Calculated properties

[AM05] GdAgGe (space group P-62m, hexagonal): net magnetization = 2.34 Bohr magnetons per atom
[DFT (PBEsol)] La3Si2 (space group P4/mbm): net magnetization = 0.00 Bohr magnetons per atom
[RPBE] CuSiO3·H2O (space group R-3) (remark: in its own antiferromagnetic order): net magnetization = 0.00 Bohr magnetons per atom
[RPBE] DyFeO3 (space group Pnma) (remark: in its own antiferromagnetic order; 4f moments left out): net magnetization = 0.00 Bohr magnetons per atom
[PBE+U] FeAl2O4 (space group Fd-3m, cubic) (remark: in its own antiferromagnetic order): net magnetization = 0.00 Bohr magnetons per atom
[AM05] KEuPSe4 (space group P21/m): net magnetization = 0.99 Bohr magnetons per atom
[B3LYP] ordered scheelite-type Bi3FeMo2O12 (remark: in its own antiferromagnetic order): net magnetization = 0.00 Bohr magnetons per atom
[HSE06+D3] Heusler Co2TiSn: net magnetization = 0.50 Bohr magnetons per atom; vs observed: saturation moment per atom 0.48 μB
[vdW-DF3-opt2] Na2IrO3 (space group C2/m, monoclinic): net magnetization = 0.17 Bohr magnetons per atom
[r2SCAN+D4] MnPd (space group Pm-3m, cubic) (remark: in its own antiferromagnetic order): net magnetization = 0.00 Bohr magnetons per atom
[MS2] NaYbS2 (space group R-3m) (remark: in its own antiferromagnetic order): net magnetization = 0.00 Bohr magnetons per atom; vs observed: saturation moment per atom 0.4 μB (in a saturating field, in the basal plane, high-field magnetization)
[revPBE] La3Ni (space group Pnma, orthorhombic): net magnetization = 0.00 Bohr magnetons per atom
[revPBE+D3] C15b ZrNi5: net magnetization = 0.08 Bohr magnetons per atom
[BLYP] double perovskite Sr2YbNbO6: net magnetization = 0.10 Bohr magnetons per atom
[r2SCAN+D4] C15 LaPt2 (space group Fd-3m, cubic): net magnetization = 0.00 Bohr magnetons per atom
[r2SCAN0] monoclinic CuO (space group C2/c) (remark: in its own antiferromagnetic order): net magnetization = 0.00 Bohr magnetons per atom
[LAK] R-phase BiFeO3 (remark: in its own antiferromagnetic order): net magnetization = 0.00 Bohr magnetons per atom; vs observed: BiFeO3 (perovskite): saturation moment per atom 0.01 μB (in a saturating field, 5 K, weak ferromagnetism of canted antiferromagnet, epitaxial film, SQUID magnetometry)
[r2SCAN+D4] orthorhombic perovskite NaOsO3 (remark: in its own antiferromagnetic order): net magnetization = 0.00 Bohr magnetons per atom
[B3LYP] rock-salt TmTe, 4f electrons in the valence (remark: in its own antiferromagnetic order): net magnetization = 0.00 Bohr magnetons per atom
[DFT-LDA] HoFeO3 (space group Pnma) (remark: 4f moments left out): net magnetization = 0.20 Bohr magnetons per atom; vs observed: saturation moment per atom 0.0082 μB (orthoferrite, in a saturating field, weak ferromagnetic moment of canted antiferromagnet)
[RPBE] fct FePt: net magnetization = 1.69 Bohr magnetons per atom; vs observed: net moment 1.7 μB/atom
[HSEsol] RuO2 (space group P42/mnm) (remark: in its own antiferromagnetic order): net magnetization = 0.00 Bohr magnetons per atom
[optB88-vdW] WAl4 (space group Cm, monoclinic): net magnetization = 0.00 Bohr magnetons per atom
[DFT (PBE)] α-Cr (remark: in its own antiferromagnetic order): net magnetization = 0.00 Bohr magnetons per atom